[PBE] B2 YZn (Pm-3m): V/N = 23 Å³/atom; vs experiment: volume 22.90 Å³/atom (diffraction)
[PBEsol] ordered ZnS0.5Te0.5 (P-4m2): V/N = 23 Å³/atom
[PBEsol] Sn4SeSO6 (R3m): V/N = 17 Å³/atom
[PBEsol] NiZnAs2Te2 (Pmn2_1): V/N = 24 Å³/atom
[MACE-MPA-0 (machine-learned potential)] ferroelectric LiNbO3 (R3c): V/N = 11 Å³/atom; vs experiment: volume 10.61 Å³/atom (293 K, diffraction)
[PET-OMat-S (machine-learned potential)] Mn2FeCoPd2Ni10 (I4/mmm): V/N = 12 Å³/atom
[LDA] Mg3Cd4 (C2/m): V/N = 20 Å³/atom
[PBE] Ti2Co3GeSi3 (Amm2): V/N = 13 Å³/atom
[SevenNet-0 (machine-learned potential)] ordered Zr0.5Ti0.5Si2 (C2/m): V/N = 16 Å³/atom
[PET-OMAD-S (machine-learned potential)] Cs4SnGeI11Cl (Cm): V/N = 41 Å³/atom
[LDA] Co2C (Pnnm): V/N = 9 Å³/atom; vs experiment: volume 9.38 Å³/atom (diffraction)
[PBEsol] Y3In2Ga3N8 (Cm): V/N = 12 Å³/atom